DFT results

Compound; Space group; System; expt.; Functional; Result
Heusler Cu2TiAl; -; -; volume = 13.66 Å³/atom (diffraction); r2SCAN; volume 13.4 Å³/atom
Cu2ZnSnSe2S2; No. 42; N at an interstitial site; -; the study of a defect (r2SCAN, against HSE06's band edges); "defect's formation energy in mid-gap, under the growth that favours it 3.79 eV; interstitial's formation energy in mid-gap, from its element 2.76 eV"
stannite-type Cu2MgSnSe4; -; -; -; r2SCAN; volume 24.0 Å³/atom
CaMgSi; No. 62; (1 0 0) surface; -; PBEsol; work function 2.11 eV
Dy2Fe14Al3; No. 166; (10-11) surface; -; r2SCAN; surface energy 1.82 J/m2
Mo2N; No. 194; (20-21) surface; Mo2N (phase not stated): work function = 5.33 eV; r2SCAN; work function 4.56 eV
Ba3Ga3N5; C2/c; (001) surface; -; r2SCAN; surface energy 0.75 J/m2
Cu2ZnSiSe2S2; No. 7; -; -; r2SCAN; net magnetic moment 0.00 μB/atom